First-principles data

formula, space group, case, functional, remark, result, experiment
K₂PtTe, P6₃/mmc, -, r2SCAN, -, volume 35.0 Å³/atom, -
RbBa₂Ta₃O₁₀, Amm2, -, r2SCAN, -, volume 14.5 Å³/atom, -
KAgTe, P4/nmm, -, r2SCAN+rVV10, -, volume 29.7 Å³/atom, -
BeHCl, Cmc2₁, -, HSE06, -, calculated band gap 6.81 eV, -
KLi₂AuO₂, Pnnm, -, r2SCAN, -, density 5.59 g/cm³; energy above competing phases 62 meV/atom; cohesive energy 3.59 eV/atom, -
LiBiO₂, Fdd2, -, r2SCAN+rVV10, -, net moment 0.00 μB/atom, -
B3Se2S3I4, Pm, no spin, r2SCAN+rVV10, -, density 3.64 g/cm³; cohesive energy 3.51 eV/atom, -
filled Re3B-type V₃PN, -, -, PBE, -, volume 11.1 Å³/atom, -
ZnMnF₄, I4₁md, -, r2SCAN+U, -, net moment 0.00 μB/atom, -
ScHS, P-6m2, -, r2SCAN, -, net moment 0.00 μB/atom, -
C₈N₄S₆, P-1, -, r2SCAN+D4, -, net moment 0.00 μB/atom, -
Cs₂V₂HF₅, Cmcm, -, r2SCAN+U, -, density 4.66 g/cm³; energy above competing phases 12 meV/atom, -
TaCoB3, Cmcm, -, PBE, -, density 10.36 g/cm³; energy above competing phases -8 meV/atom; cohesive energy 6.95 eV/atom; states at Fermi level 0.26 per eV per atom, -
K₂Mn₂S₃, P2₁/m, -, PBE, -, density 2.56 g/cm³; energy above competing phases 6 meV/atom; cohesive energy 3.65 eV/atom, -
Fe₂NiPt, P4/mmm, -, "r2SCAN with spin-orbit coupling, self-consistent", -, self-consistent anisotropy constant K in r2SCAN 5.40 MJ/m³; self-consistent anisotropy energy per magnetic atom in r2SCAN 0.572 meV, -
Eu₂O₂(CO₃), Cmcm, -, the free ion's multiplets, -, free f ion's effective moment at 300 K 3.1 μB, -
AgMnF4, P-1, -, PBE, -, largest atomic moment 3.18 μB; magnetisation 0.50 T; lead of parallel spins over the best other order 8 meV per magnetic atom, -
Pb₂BrCl₃, Pmn2₁, -, DD-RSH-CAM with spin-orbit coupling, -, calculated band gap 4.49 eV, -
EuMg₂Bi₂, P-3m1, -, PBE, -, largest atomic moment 6.90 μB; magnetisation 0.51 T; size of the spin polarisation at Fermi level 99 %; lead of parallel spins over the best other order 1 meV per magnetic atom, "saturation moment per atom 1.36 μB (trigonal CaAl2Si2-type, single crystal, 2 K, SQUID magnetometry)"
Ca₂GeICl₄, P-3m1, -, r2SCAN+rVV10, -, energy of formation -2.12 eV/atom, -
Hf₇Ge₃O₂₀, C2/c, -, r2SCAN, -, volume 10.7 Å³/atom, -
Fe₃Zn, P4/mmm, -, r2SCAN, -, largest atomic moment 2.75 μB; magnetisation 1.88 T; size of the spin polarisation at Fermi level 74 %; lead of parallel spins over the best other order 135.1 meV per magnetic atom, -
TaTeBr3, P2/c, -, HSE06, -, calculated least direct gap 1.79 eV, -
RbZn₄P₃, P4/mmm, -, LAK, -, energy of formation -0.45 eV/atom, -
Sr₂Mn₃O₈, R-3m, -, r2SCAN, -, volume 12.6 Å³/atom, -
HgTe, Cmce, -, r2SCAN+rVV10, the crystal is unstable, energy given off on taking up O2 3.18 eV per molecule, -
Pb₄CuO₅, P2₁/m, -, r2SCAN, -, calculated least direct gap 1.29 eV, -
Lu(OH)₃, Pm, -, r2SCAN+D4, -, volume 9.8 Å³/atom, -
Sr₄Ni₁₁O₂₅, P-1, -, r2SCAN+rVV10, the magnetic order is undecided, largest atomic moment 1.49 μB; magnetisation 0.00 T; lead of parallel spins over the best other order -2 meV per magnetic atom, -
rutile-type SiO₂, -, -, r2SCAN, -, bulk modulus 311 GPa, bulk modulus 313 GPa (stishovite)
Na₃UF₈, I4/mmm, -, r2SCAN, -, density 4.84 g/cm³; energy above competing phases -29 meV/atom; cohesive energy 4.77 eV/atom, -
MnO, P6₃/mmc, -, r2SCAN+U, -, lead of the best altermagnetic order over the best other 0.2 meV per magnetic atom, -